Formula  Space group  Case  Theory  Remark  Volume [Å^3/atom]  observed
InGa3N3Sb  Pm  -  HSE  -  18  -
InGaAl2P4  P-42m  -  DFT-LDA  -  21  -
AgPbO₂  P4/mmm, No. 123  -  OFR2  -  15  -
RaBaTe₆  P-4, No. 81  -  PET-MAD-S 1.6 (machine-learned potential)  -  37  -
AuNa₃C₄N₄  R3c, No. 161  -  r²SCAN  -  16  -
Ti₂Si  P6₃/mmc, No. 194  -  MS1  -  15  -
AgLaSrSeTe₂  Cmcm, No. 63  -  HISS+SOC  -  31  -
AgBrCl  P2₁/m, No. 11  under uniaxial strain of +1% in the [010] direction  rVV10  -  26  -
ZnSnP2  P-4m2  at 4 GPa  r²SCAN  -  21  -
B2 PdCu  Pm-3m  -  PET-OMat-S (machine-learned potential)  -  14  volume = 13.34 Å³/atom (diffraction)
Bi₂Sn₃Se₆  P-31m, No. 162  -  HSE  -  30  -
NiAuSb₂  P-3m1, No. 164  -  r2SCAN+rVV10  -  20  -
PdSe  P4₂/mmc, No. 131  at p = 3 GPa  DFT-LDA  -  20  PdSe (P42/mbc) at ambient pressure: volume = 19.50 Å³/atom (153 K, diffraction)
In₂Hf₂N  R-3m, No. 166  at p = 4 GPa  PET-OMAD-S (machine-learned potential)  -  18  -
In₂BiKI₅Cl  P1, No. 1  -  DFT-LDA  doubtful: it relaxed to a cell whose proportions differ from the given one's by over 8%  40  -
AlScBi₂O₆  R3, No. 146  -0.75% isotropic strain within the (0001) plane  GGA-PBEsol  -  12  -
Pt  Fm-3m  -  r2SCAN+rVV10  -  15  volume = 15.08 Å³/atom (diffraction)
Nb₃Ta  Cmcm, No. 63  -  HSE  -  18  -
Al₂CuCo  Pmc2₁, No. 26  -  GGA-PBEsol  -  12  -
SnCs₂BrCl₃I₂  Fmm2, No. 42  -  r²SCAN  -  38  -
AgCs₅O₂Te  P4/mmm, No. 123  -  PET-OMat-S (machine-learned potential)  -  41  -
Ba2CuO4  I4/mmm  -  SevenNet-l3i5 (machine-learned potential)  -  16  -
SnIn₂Au₂Sb  R3m, No. 160  -  GGA-PBEsol  -  24  -
PbO₂  C2/m, No. 12  under uniaxial strain of +1% in the [010] direction  r²SCAN  -  15  unstrained PbO2 (P42/mnm): volume = 13.88 Å³/atom (diffraction)